We ran PET-OMat-S (machine-learned potential) on AgVTe2 (R-3m) (remark: not the ground state) and found that its second-order elastic constant C<sub>44</sub> is 9.46 GPa, its isotropic Poisson ratio (VRH) is 0.422, its longitudinal wave velocity of the polycrystalline aggregate is 2.925 km s⁻¹, its v<sub>t</sub> (polycrystal) is 1.074 km s⁻¹ and its Debye characteristic temperature from elastic data is 125.5 K. We ran PET-OMat-S (machine-learned potential) on B<sub>4</sub>C<sub>4</sub>CaTi (No. 83) and found that its second-order elastic constant C<sub>44</sub> is 53.56 GPa. We ran SevenNet-0 (machine-learned potential) on CHf<sub>4</sub>N<sub>4</sub>Ti (No. 160) and found that its second-order elastic constant C<sub>44</sub> is 133.6 GPa, its isotropic Poisson ratio (VRH) is 0.320, its longitudinal wave velocity of the polycrystalline aggregate is 5.809 km s⁻¹, its v<sub>t</sub> (polycrystal) is 2.988 km s⁻¹ and its Debye characteristic temperature from elastic data is 442.6 K. In the lab, CHf4N4Ti (alloy, Fm-3m) shows a Poisson's ratio of 0.25 (sound velocity). We ran DFT (PBEsol) on Al<sub>3</sub>Sb (No. 139) and found that its second-order elastic constant C<sub>44</sub> is 3.64 GPa. We ran DFT (PBEsol) on AlN<sub>3</sub>Sc<sub>2</sub> (No. 139) and found that its second-order elastic constant C<sub>44</sub> is 183.0 GPa, its isotropic Poisson ratio (VRH) is 0.195, its longitudinal wave velocity of the polycrystalline aggregate is 10.18 km s⁻¹, its v<sub>t</sub> (polycrystal) is 6.266 km s⁻¹ and its Debye characteristic temperature from elastic data is 943.6 K. When Au is calculated with revPBE, the second-order elastic constant C<sub>44</sub> is 23.36 GPa, the isotropic Poisson ratio (VRH) is 0.437, the longitudinal wave velocity of the polycrystalline aggregate is 2.883 km s⁻¹, the v<sub>t</sub> (polycrystal) is 0.964 km s⁻¹ and the Debye characteristic temperature from elastic data is 123.9 K. In experiments on Au (Fm-3m), the C44 is 42 GPa (fcc), the Poisson's ratio is 0.42 (hard drawn), the longitudinal speed of sound is 3240 m/s (293 K, hard drawn), the transverse speed of sound is 1.2 km/s (approximate) and the Debye temperature is 165 K (compiled low-temperature limit). We ran PBEsol+D3(BJ) on Al<sub>2</sub>NP (No. 156) and found that its second-order elastic constant C<sub>44</sub> is 45.99 GPa, its isotropic Poisson ratio (VRH) is 0.301, its empirically estimated Vickers hardness is 8.119 GPa, its longitudinal wave velocity of the polycrystalline aggregate is 8.238 km s⁻¹, its v<sub>t</sub> (polycrystal) is 4.398 km s⁻¹ and its Debye characteristic temperature from elastic data is 596.1 K. When MoSSe (No. 164) is calculated with PET-OMat-S+D3(BJ) (machine-learned potential), the second-order elastic constant C<sub>44</sub> is 13.23 GPa and the isotropic Poisson ratio (VRH) is 0.249. We ran SevenNet-l3i5 (machine-learned potential) on Nb<sub>4</sub>Ni<sub>3</sub>P<sub>8</sub> (No. 115) and found that its second-order elastic constant C<sub>44</sub> is 55.66 GPa. We ran MACE-MPA-0+D3(BJ) (machine-learned potential) on HgZnS2 (P3m1) and found that its second-order elastic constant C<sub>44</sub> is 18.05 GPa. We ran DFT (PBEsol) on Ti<sub>3</sub>Zn (No. 221) and found that its second-order elastic constant C<sub>44</sub> is 68.56 GPa, its isotropic Poisson ratio (VRH) is 0.291, its longitudinal wave velocity of the polycrystalline aggregate is 5.958 km s⁻¹, its v<sub>t</sub> (polycrystal) is 3.234 km s⁻¹ and its Debye characteristic temperature from elastic data is 430.6 K. We ran MACE-MPA-0 (machine-learned potential) on Co<sub>3</sub>GePtS<sub>2</sub> (No. 166) and found that its second-order elastic constant C<sub>44</sub> is 59.00 GPa. We ran DFT (PBE) on Cd<sub>3</sub>Hg<sub>2</sub>SSe<sub>5</sub>Zn (No. 156) (remark: doubtful) and found that its second-order elastic constant C<sub>44</sub> is 13.21 GPa, its isotropic Poisson ratio (VRH) is 0.367, its longitudinal wave velocity of the polycrystalline aggregate is 3.254 km s⁻¹, its v<sub>t</sub> (polycrystal) is 1.492 km s⁻¹ and its Debye characteristic temperature from elastic data is 164.0 K. When CdHgTe<sub>3</sub>Zn (No. 156) is calculated with DFT (PBE), the second-order elastic constant C<sub>44</sub> is 13.04 GPa, the isotropic Poisson ratio (VRH) is 0.326, the longitudinal wave velocity of the polycrystalline aggregate is 3.044 km s⁻¹, the v<sub>t</sub> (polycrystal) is 1.548 km s⁻¹ and the Debye characteristic temperature from elastic data is 158.6 K. We ran SevenNet-l3i5 (machine-learned potential) on AlInO3 (R-3c) and found that its second-order elastic constant C<sub>44</sub> is 86.59 GPa, its isotropic Poisson ratio (VRH) is 0.341, its longitudinal wave velocity of the polycrystalline aggregate is 6.407 km s⁻¹, its v<sub>t</sub> (polycrystal) is 3.149 km s⁻¹ and its Debye characteristic temperature from elastic data is 484.4 K. We ran DFT (PBE) on PbS<sub>2</sub>Sn (No. 123) (remark: doubtful) and found that its second-order elastic constant C<sub>44</sub> is 19.88 GPa, its isotropic Poisson ratio (VRH) is 0.260, its longitudinal wave velocity of the polycrystalline aggregate is 3.894 km s⁻¹, its v<sub>t</sub> (polycrystal) is 2.218 km s⁻¹ and its Debye characteristic temperature from elastic data is 247.8 K. When Ge<sub>2</sub>Mo<sub>3</sub>Ru<sub>3</sub>Si (No. 174) is calculated with PET-OMat-S (machine-learned potential), the second-order elastic constant C<sub>44</sub> is 78.06 GPa. We ran PET-OMAD-S (machine-learned potential) on rhombohedral Sb (R-3m) and found that its second-order elastic constant C<sub>44</sub> is 31.51 GPa, its isotropic Poisson ratio (VRH) is 0.232, its longitudinal wave velocity of the polycrystalline aggregate is 3.254 km s⁻¹, its v<sub>t</sub> (polycrystal) is 1.921 km s⁻¹ and its Debye characteristic temperature from elastic data is 204.5 K. In experiments on it, the C44 is 39.5 GPa (α-As type), the Poisson's ratio is 0.33 (293 K), the longitudinal speed of sound is 3140 m/s (α-As type), the transverse speed of sound is 1800 m/s (295 K) and the Debye temperature is 211 K (rhombohedral). When C<sub>2</sub>CdSnZr<sub>4</sub> (No. 187) is calculated with SevenNet-l3i5 (machine-learned potential), the second-order elastic constant C<sub>44</sub> is 43.83 GPa. When Ga<sub>3</sub>LaLi (No. 119) is calculated with PET-MAD-S 1.6 (machine-learned potential), the second-order elastic constant C<sub>44</sub> is 45.32 GPa, the isotropic Poisson ratio (VRH) is 0.241, the longitudinal wave velocity of the polycrystalline aggregate is 4.416 km s⁻¹, the v<sub>t</sub> (polycrystal) is 2.580 km s⁻¹ and the Debye characteristic temperature from elastic data is 314.9 K. When Ge<sub>2</sub>N<sub>4</sub>Sn (No. 160) is calculated with PET-OMat-S (machine-learned potential), the second-order elastic constant C<sub>44</sub> is 110.9 GPa, the isotropic Poisson ratio (VRH) is 0.230, the empirically estimated Vickers hardness is 18.42 GPa, the longitudinal wave velocity of the polycrystalline aggregate is 7.233 km s⁻¹, the v<sub>t</sub> (polycrystal) is 4.281 km s⁻¹ and the Debye characteristic temperature from elastic data is 627.2 K. We ran MACE-MPA-0 (machine-learned potential) on CdHg<sub>2</sub>Se<sub>3</sub> (No. 156) and found that its second-order elastic constant C<sub>44</sub> is 11.16 GPa, its isotropic Poisson ratio (VRH) is 0.351, its longitudinal wave velocity of the polycrystalline aggregate is 2.890 km s⁻¹, its v<sub>t</sub> (polycrystal) is 1.385 km s⁻¹ and its Debye characteristic temperature from elastic data is 147.8 K. When InSc3AlN5 (R3m) is calculated with MACE-MPA-0 (machine-learned potential), the second-order elastic constant C<sub>44</sub> is 106.5 GPa, the isotropic Poisson ratio (VRH) is 0.252, the longitudinal wave velocity of the polycrystalline aggregate is 8.354 km s⁻¹, the v<sub>t</sub> (polycrystal) is 4.809 km s⁻¹ and the Debye characteristic temperature from elastic data is 710.6 K. When CuAu-ordered GaInSb<sub>2</sub> (No. 115) is calculated with PET-OMat-S (machine-learned potential), the second-order elastic constant C<sub>44</sub> is 28.20 GPa, the isotropic Poisson ratio (VRH) is 0.270, the empirically estimated Vickers hardness is 3.177 GPa, the longitudinal wave velocity of the polycrystalline aggregate is 3.534 km s⁻¹, the v<sub>t</sub> (polycrystal) is 1.983 km s⁻¹ and the Debye characteristic temperature from elastic data is 204.4 K. We ran DFT-LDA on Se (No. 152) and found that its second-order elastic constant C<sub>44</sub> is 54.14 GPa, its isotropic Poisson ratio (VRH) is 0.245, its longitudinal wave velocity of the polycrystalline aggregate is 3.870 km s⁻¹, its v<sub>t</sub> (polycrystal) is 2.249 km s⁻¹ and its Debye characteristic temperature from elastic data is 259.2 K. In experiments on Se (P3121), the C44 is 14.9 GPa (hexagonal, single crystal, 300 K), the Poisson's ratio is 0.27 (from measured elastic constants, ultrasonic), the longitudinal speed of sound is 3350 m/s (293 K) and the Debye temperature is 151.7 K (hexagonal, calorimetric, low-temperature limit, below 4 K). In experiments on Se (amorphous), the transverse speed of sound is 0.96 km/s (290 K). We ran DFT (PBE) on CuInTe2 (P3m1) (remark: doubtful) and found that its second-order elastic constant C<sub>44</sub> is 12.46 GPa, its isotropic Poisson ratio (VRH) is 0.316, its longitudinal wave velocity of the polycrystalline aggregate is 3.316 km s⁻¹, its v<sub>t</sub> (polycrystal) is 1.720 km s⁻¹ and its Debye characteristic temperature from elastic data is 182.3 K. In experiments on CuInTe2 (I-42d), the longitudinal speed of sound is 3.516 km/s (polycrystal, 295 K, ultrasonic pulse-echo) and the transverse speed of sound is 1.853 km/s (polycrystal, 295 K, ultrasonic pulse-echo). In experiments on CuInTe2 (chalcopyrite, I-42d), the Debye temperature is 195 K (calorimetric, 0 K value, low-temperature specific heat). In experiments on CuInTe2 (I-42d), the Poisson's ratio is 0.313. When YScN2 (P-3m1) is calculated with PET-OMat-S (machine-learned potential), the second-order elastic constant C<sub>44</sub> is 127.4 GPa, the isotropic Poisson ratio (VRH) is 0.199, the longitudinal wave velocity of the polycrystalline aggregate is 8.171 km s⁻¹, the v<sub>t</sub> (polycrystal) is 5.007 km s⁻¹ and the Debye characteristic temperature from elastic data is 698.0 K. We ran Stillinger-Weber (force field) on Cd₄SSeTe₂ (#160) and found that its second-order elastic constant C<sub>44</sub> is 23.65 GPa, its isotropic Poisson ratio (VRH) is 0.278, its longitudinal wave velocity of the polycrystalline aggregate is 3.799 km s⁻¹, its v<sub>t</sub> (polycrystal) is 2.106 km s⁻¹ and its Debye characteristic temperature from elastic data is 225.0 K. When Ga<sub>2</sub>SeTe (No. 160) is calculated with PET-OMAD-S+D3(BJ) (machine-learned potential), the second-order elastic constant C<sub>44</sub> is 14.67 GPa and the isotropic Poisson ratio (VRH) is 0.258. We ran SevenNet-0 (machine-learned potential) on AgNaO (P4/mmm) and found that its second-order elastic constant C<sub>44</sub> is 16.87 GPa, its isotropic Poisson ratio (VRH) is 0.279, its longitudinal wave velocity of the polycrystalline aggregate is 4.157 km s⁻¹, its v<sub>t</sub> (polycrystal) is 2.302 km s⁻¹ and its Debye characteristic temperature from elastic data is 301.4 K. When Ag is calculated with r2SCAN meta-GGA, the second-order elastic constant C<sub>44</sub> is 45.84 GPa, the isotropic Poisson ratio (VRH) is 0.369, the longitudinal wave velocity of the polycrystalline aggregate is 3.736 km s⁻¹, the v<sub>t</sub> (polycrystal) is 1.702 km s⁻¹ and the Debye characteristic temperature from elastic data is 220.8 K. Experiment gives it a C44 of 46.12 GPa (300 K, adiabatic), a Poisson's ratio of 0.38 (298 K), a longitudinal speed of sound of 3704 m/s (isotropic, derived from tabulated elastic moduli), a transverse speed of sound of 1.59 km/s (293 K, isotropic solid) and a Debye temperature of 225 K (fcc, bulk value). We ran PET-MAD-S 1.6 (machine-learned potential) on AsK<sub>6</sub>NbSe<sub>8</sub> (No. 146) and found that its second-order elastic constant C<sub>44</sub> is 8.95 GPa, its isotropic Poisson ratio (VRH) is 0.340, its longitudinal wave velocity of the polycrystalline aggregate is 2.719 km s⁻¹, its v<sub>t</sub> (polycrystal) is 1.339 km s⁻¹ and its Debye characteristic temperature from elastic data is 140.8 K.